First-principles data

compound, space group, system, functional, remark, result, lab value
Pd2NiPtGe4, Pm, -1.5% biaxial strain in the (100) plane, PBEsol, -, mean atomic volume 15.1 Å³/atom, -
beta-CrPO4, "Cmcm, No. 63", "(001) biaxial strain, ε∥ = +3%, ε⊥ = 0", rSCAN, not the ground state, magnetic moment 0.50 Bohr magnetons per atom, -
Sr5Al9, "R-3m, No. 166", "(0001) biaxial strain, ε = +1%", PET-OMAD-S (machine-learned potential), -, mean atomic volume 24.9 Å³/atom, unstrained Sr5Al9 (R-3m): volume 25.47 Å³/atom (diffraction)
PtAgCuIn, "Pmmm, No. 47", -, PET-OMat-S (machine-learned potential), -, shear modulus (VRH average) 34.55 GPa; VRH Young's modulus 94.85 GPa; Poisson's ratio νH in the Hill approximation 0.372; polycrystalline longitudinal sound velocity 3.750 km s⁻¹; polycrystalline transverse sound velocity 1.691 km s⁻¹; Debye temperature ΘD from the average sound velocity 222.8 K, -